{"formula": "Sn4AlC2Se", "sg": "P-6m2", "xc": "hybrid DFT (HSE06)", "calculated band gap [eV]": 0.00}
{"formula": "MgTiAu4", "sg": "Cmmm", "xc": "MS-PBEl", "calculated band gap [eV]": 0.00}
{"formula": "scheelite-type ZrSiO4", "case": "P = 8 GPa", "xc": "hybrid DFT (HSE06)", "calculated band gap [eV]": 6.19, "experimental value": "ZrSiO4 (phase not stated) at ambient pressure: band gap = 6.5 eV (approximate)"}
{"formula": "CaSeO3", "sg": "#14", "case": "+1.5% (010) biaxial strain, out-of-plane dimension fixed", "xc": "r2SCANh", "calculated band gap [eV]": 5.54}
{"formula": "TiCrN", "sg": "#129", "xc": "HSE03", "calculated band gap [eV]": 0.00}
{"formula": "LaY2RhPd2Si3", "sg": "#38", "xc": "mBEEF", "calculated band gap [eV]": 0.00}
{"formula": "CaIn2BaCl6", "sg": "R3", "xc": "r2SCAN0", "calculated band gap [eV]": 5.45}
{"formula": "C16H30Si2", "sg": "#2", "case": "P = 1 GPa", "xc": "non-SCC DFTB+LJ (tight binding)", "calculated band gap [eV]": 4.16}
{"formula": "Lu3Zn4Si2", "sg": "#189", "xc": "hybrid DFT (HSE06)", "calculated band gap [eV]": 0.00}
{"formula": "SrMgPd2Zn", "sg": "#119", "xc": "TM", "calculated band gap [eV]": 0.00}
{"formula": "hcp Mn", "sg": "P63/mmc", "case": "at 10 GPa, started as hcp", "xc": "MS1", "calculated band gap [eV]": 0.00, "experimental value": "Mn (β, P4132) at ambient pressure: band gap = 0 eV (metallic, no gap)"}
{"formula": "Co5AlCu", "sg": "#107", "case": "-0.8% (001) biaxial strain", "xc": "hybrid DFT (HSE06)", "calculated band gap [eV]": 0.00}
{"formula": "Sc2CoGaGe", "sg": "#12", "xc": "vdW-DF-cx", "calculated band gap [eV]": 0.00}
{"formula": "Ag2MgC2O6", "sg": "#148", "xc": "HSE06@PBE", "calculated band gap [eV]": 3.13}
{"formula": "C10H12O8", "sg": "#2", "case": "P = 1 GPa", "xc": "HSE06+D3", "calculated band gap [eV]": 4.58}
{"formula": "LaAlS3", "sg": "R-3c", "xc": "MN15", "remark": "doubtful: the cells may differ in a second way, such as a distortion that only some of them made, so their differences needn't come from the stated change", "calculated band gap [eV]": 4.15}
{"formula": "ordered Sc0.2Al0.4Ga0.4N", "sg": "#119", "xc": "DFT (r2SCAN)", "calculated band gap [eV]": 2.93}
{"formula": "hcp Ru", "case": "strained +3.38% in shear between [1-100] and [0001]", "xc": "DFT (r2SCAN)", "calculated band gap [eV]": 0.00, "experimental value": "unstrained Ru (hexagonal, P63/mmc): band gap = 0 eV (a metal, no gap)"}
{"formula": "MoO3-II", "sg": "P21/m", "case": "-1.5% biaxial strain in the (001) plane, other dimensions held", "xc": "hybrid DFT (HSE06)", "calculated band gap [eV]": 2.98, "experimental value": "unstrained MoO3 (α): band gap = 3.0 eV (approximate, reported values vary from 2.7 to 3.2 eV)"}
{"formula": "Au2Cu3NiGa2", "sg": "#38", "case": "lattice fixed to that of Au2Cu3NiSn2", "xc": "HSE12+SOC", "calculated band gap [eV]": 0.00}
{"formula": "SiTe", "sg": "#74", "xc": "DFT (LDA)", "calculated band gap [eV]": 0.00, "experimental value": "SiTe (amorphous): optical gap = 1.24 eV (mobility edge to mobility edge transition, pump-probe reflectivity)"}
{"formula": "Ca2In", "sg": "Cmcm", "xc": "PBEsol+D3(BJ)", "calculated band gap [eV]": 0.00}
{"formula": "HgGaSe2", "sg": "I4/mcm", "case": "at 4 GPa", "xc": "hybrid DFT (HSE06)", "calculated band gap [eV]": 0.00}
{"formula": "Cu3Ni3Cd2", "sg": "#47", "case": "lattice fixed to that of Pt3Ni3Cd2", "xc": "DFT (LDA)", "calculated band gap [eV]": 0.00}
{"formula": "ScCu4P2", "sg": "P42/mnm", "xc": "DFT (LDA)", "calculated band gap [eV]": 0.00}
{"formula": "Pb3Ge5Se2Te6", "sg": "#8", "case": "under uniaxial strain of +0.5% in the [100] direction", "xc": "hybrid DFT (HSE06)", "calculated band gap [eV]": 0.74}
{"formula": "ordered Hf0.5Zr0.5S1.75Se0.25", "sg": "#156", "case": "+2% axial strain along [0001] at fixed cross-section", "xc": "rev-vdW-DF2", "calculated band gap [eV]": 0.32}
{"formula": "rock-salt CdO", "case": "-2% (001) biaxial strain", "xc": "hybrid DFT (HSE06)", "calculated band gap [eV]": 0.82, "experimental value": "unstrained CdO (Fm-3m): band gap = 0.84 eV (100 K, thermoreflectance)"}
{"formula": "A-La2O3", "case": "+2% (11-20) biaxial strain, out-of-plane dimension fixed", "xc": "DFT (PBEsol)", "calculated band gap [eV]": 3.72, "experimental value": "unstrained La2O3 (P-3m1): band gap = 5.4 eV (single crystal, optical absorption edge)"}
{"formula": "LaZrP2", "sg": "#166", "xc": "DFT (PBEsol)", "calculated band gap [eV]": 0.00}
{"formula": "Ge2Si3", "sg": "Imma", "case": "-2% biaxial strain in the (010) plane", "xc": "hybrid DFT (HSE06)", "calculated band gap [eV]": 0.67}
{"formula": "Sc3Ni2Cu", "sg": "#164", "case": "-2.4% (0001) biaxial strain", "xc": "hybrid DFT (HSE06)", "calculated band gap [eV]": 0.00}